Calculated properties

At the r²SCAN level, K2MoO4 (potassium molybdate(VI)) in C2/m, No. 12 shows a calculated band-gap energy of 4.75 eV.
According to r²SCAN, a Ba_Sr center in SrGa2 (strontium digallide) in P6/mmm, No. 191 (on 1 of 8 sublattice sites) has a substitution energy of 0.14 eV.
According to r²SCAN, a freestanding sheet of Ga4TeSeS2 (remark: doubtful) has an ionization potential of 5.58 eV.
At the rev-vdW-DF2 level, a freestanding sheet of FeSe (ferrous selenide) in P4/nmm, No. 129 (2 monolayers) (remark: doubtful) shows an energy of cleavage of 0.39 J/m^2.
At the GGA-PBE level, PdNiGe2 in Pmn21 shows an average DOS within approximately ±0.2 eV of the Fermi level of 0.290 states/eV per atom.
At the GGA-PBE level, the (001) surface of rock-salt NbC in Fm-3m (9.0 Å film) shows an average DOS within approximately ±0.2 eV of the Fermi level of 0.393 states/eV per atom.
At the r²SCAN level, the (110) facet of Ti2RuCu in P4/mmm, No. 123 (d_slab = 8.6 Å) shows a vacuum work function of 4.34 eV.
At the r²SCAN level, the (100) surface of TiNiGeSi in Pmn21 (5.8 Å film) shows a surface energy per unit area of 1.29 J/m^2.
According to GGA-PBE, a neutral As vacancy in Al3PAs2 in Imm2 (30-atom cell) has a maximum local spin moment of 0.059 μ_B.
According to GGA-PBEsol, B2 ScCu in Pm-3m has an average DOS within approximately ±0.4 eV of the Fermi level of 0.799 states/eV per atom, a Hill shear modulus of 42.96 GPa, a modulus of elasticity (Hill average) of 112.5 GPa, an elastic stiffness coefficient c11 of 141.0 GPa, an elastic stiffness coefficient c12 of 77.27 GPa and an elastic stiffness coefficient c44 of 52.46 GPa.
According to LDA, a N_O center in SiO2 (silicon dioxide) in I41/amd, No. 141 (dopant: N, 25%) has a total magnetic moment per cell of 1 μ_B and a maximum local spin moment of 0.536 μ_B.
At the GGA-PBE level, the (010) facet of MgZn3O4 in Cm, No. 8 (d_slab = 6.6 Å) shows an ionization potential of 5.92 eV.
According to vdW-DF-C09, the (10-10) facet of delta-Ni2Al3 (d_slab = 10.5 Å) (remark: doubtful: it includes the strain energy of another functional's geometry) has a surface energy per unit area of 2.68 J/m^2.
At the r²SCAN level, Sr2ZrTiO6 in P4mm, No. 99 shows a mass density of 5.143 g/cc, an average distance from each atom to its closest neighbor of 2.095 Å, a length of lattice vector a of 5.669 Å, a unit cell dimension c of 4.123 Å and a Sr–neighbour distance averaged over the 4 closest atoms of 2.727 Å.
According to r2SCAN+rVV10, MoSeTe in Pmn21, No. 31 has an average DOS within approximately ±0.4 eV of the Fermi level of 0.304 states/eV per atom.
At the PET-MAD-S 1.6 (machine-learned potential) level, the (11-20) surface of Sr2N in R-3m (9.5 Å film) shows a surface energy per unit area of 0.64 J/m^2.
At the HSE06@PBE level, a neutral Ge interstitial in Si5GeN8 in Pm (28-atom cell) shows a calculated largest Eg near the Fermi energy of 2.847 eV and a calculated electronic gap between occupied and empty levels of 1.455 eV.
According to SevenNet-l3i5 (machine-learned potential), LaLuO3 in P3m1 has a volume per atom of 14.7 A^3/atom.
According to MACE-MPA-0 (machine-learned potential), HfTiN in Cmmm, No. 65 has a Hill shear modulus of 110.0 GPa, a modulus of elasticity (Hill average) of 280.9 GPa, an isotropic Poisson ratio (VRH) of 0.277, a polycrystalline longitudinal elastic wave velocity vl of 6.113 km s⁻¹, a transverse sound velocity vt of the polycrystalline aggregate of 3.397 km s⁻¹ and a Debye temperature derived from elastic moduli of 467.8 K.
According to r2SCAN+D3(BJ), vanadium substituting for Ti in HfTiS4 in P3m1, No. 156 (on 1 of 4 sublattice sites) has a total magnetic moment per cell of 1 μ_B and a maximum local spin moment of 1.173 μ_B.
At the r²SCAN level, a slab model of the (100) surface of MnP (manganese phosphide) (thickness ≈ 8 Å, As substituted for the outermost P) shows a calculated band-gap energy of 0.00 eV.
According to GFN1-xTB (tight binding), Ge6Si in C2/m, No. 12 has a calculated electronic gap between occupied and empty levels of 0.058 eV.
At the LAK level, a Pb_Al center in Ti5Al2C3 MAX phase (dopant: Pb, 25%) shows an average DOS within approximately ±0.4 eV of the Fermi level of 0.316 states/eV per atom.
At the GGA-PBE level, BaPbNb2O6 in P4/mmm, No. 123 shows an average DOS within approximately ±0.4 eV of the Fermi level of 0.297 states/eV per atom.
At the HSE level, the (100) facet of tetragonal zirconium oxide (d_slab = 3.6 Å) shows an ionization potential of 7.26 eV.
According to PBE+D3(BJ), Pt4S2Se3Te3 in P3m1 has an average DOS within approximately ±0.4 eV of the Fermi level of 0.328 states/eV per atom.
At the GGA-PBEsol level, a La_Ti center in Ti3AlC in Pm-3m, No. 221 (on 1 of 24 sublattice sites) shows a substitution energy of 3.44 eV.
According to GGA-PBEsol, CuSnO2 in P4/nmm, No. 129 has a length of lattice vector a of 3.800 Å and a unit cell dimension c of 8.768 Å.
At the GGA-PBE level, the (11-20) facet of TaMoCN in P-6m2, No. 187 (d_slab = 9.0 Å) shows a vacuum work function of 3.20 eV.
According to GGA-PBEsol, L12 Ni3Fe has a volume per atom of 10.6 A^3/atom. In the lab, Ni3Fe (Pm-3m) shows a volume of 11.14 Å³/atom (diffraction).
At the LDA level, a freestanding sheet of CoNiBr4 in C2/m, No. 12 (1-layer slab) shows an energy of cleavage of 0.23 J/m^2.
At the HSE06@PBE level, the (110) facet of sphalerite (zinc(II) sulfide) (d_slab = 9.6 Å) shows a calculated lowest direct bandgap of 3.443 eV. Experimentally, bulk ZnS (zincblende, F-43m) has a band gap of 3.66 eV (300 K, direct).